Task: estimate the BLYP result for SrZnC$_2$O$_6$ in R-3.
Answer: atomic volume 12.5 Å^3/atom

Task: estimate the DFT-PBEsol result for BaScZn$_4$ in Pmmm.
Answer: atomic volume 20.6 Å^3/atom

Task: estimate the EAM (force field) result for WPd$_2$ in Immm (+3% equibiaxial strain in (001)).
Answer: atomic volume 16.6 Å^3/atom

Q: What does rVV10 give for 3R-tantalum carbosulfide in R-3m?
A: The atomic volume is 16.3 Å^3/atom.

Q: What does mBEEF give for silver aluminum telluride in P-4m2?
A: The atomic volume is 30.4 Å^3/atom.
In the lab, AgAlTe2 (I-42d) shows a volume of 29.31 Å³/atom (diffraction).

Q: What does MACE-MPA-0 (machine-learned potential) give for tetragonal tungsten trioxide in P4/ncc (+2% equibiaxial strain in (001))?
A: The atomic volume is 14.8 Å^3/atom.
As measured, unstrained WO3 (P4/ncc) has a volume of 13.74 Å³/atom (diffraction).

Task: estimate the MACE-MPA-0 (machine-learned potential) result for BaAg$_2$ in P6/mmm.
Answer: atomic volume 30.9 Å^3/atom
Measurements on BaAg2 (Imma) find a volume of 28.16 Å³/atom (diffraction).

Q: What does DFT-r2SCAN give for bismuth oxysulfide in Pnnm (at a pressure of 16 GPa)?
A: The atomic volume is 15.6 Å^3/atom.

Task: estimate the BLYP+SOC result for Mg$_4$AgAl in I422.
Answer: atomic volume 21.7 Å^3/atom

Q: What does DFT-r2SCAN give for TaCuZn$_2$ in P4/mmm?
A: The atomic volume is 14.1 Å^3/atom.

Task: estimate the DFT-r2SCAN result for ZrCdGa$_2$ in P4/mmm.
Answer: atomic volume 18.2 Å^3/atom

Q: What does DFT (LDA) give for Ta$_5$W in C2/m?
A: The atomic volume is 16.8 Å^3/atom.